First-principles data

Ni15SiTi4 [#83]; DFT (r2SCAN); magnetic moment per atom: 0.00 μB per atom
W2Cr3Ga [P-3m1], (10-14) surface; DFT (r2SCAN); γ_surf: 3.03 J/m²
NaSr4SiS4 [Ccce]; DFT (r2SCAN); magnetic moment per atom: 0.00 μB per atom
Cs3KLi2O8P2 [#11]; hybrid DFT (HSE06); calculated energy gap: 5.82 eV
HfO2 [#164]; r2SCAN+rVV10; crystallographic density D_x: 8.51 g/cm3; energy relative to the most stable decomposition products: 322 meV atom⁻¹; cohesion energy: 7.67 eV/atom [expt.: HfO2 (phase not stated): density 10.108 g/cm³ (X-ray diffraction), cohesive energy 7.98 eV per atom (atomization enthalpy at 298 K, from measured heats, thermochemical cycle)]
AlO3Sc perovskite [#62]; DFT (r2SCAN); V/N: 9.3 Å3/atom [expt.: volume 9.30 Å³/atom (293 K, diffraction)]
Ni3InSbS2 [R-3m]; DFT (r2SCAN); G: 40 GPa; modulus of elasticity in tension: 103 GPa
CaO4ScTb [#62]; DFT (r2SCAN); crystallographic density D_x: 5.81 g/cm3; energy relative to the most stable decomposition products: 31 meV atom⁻¹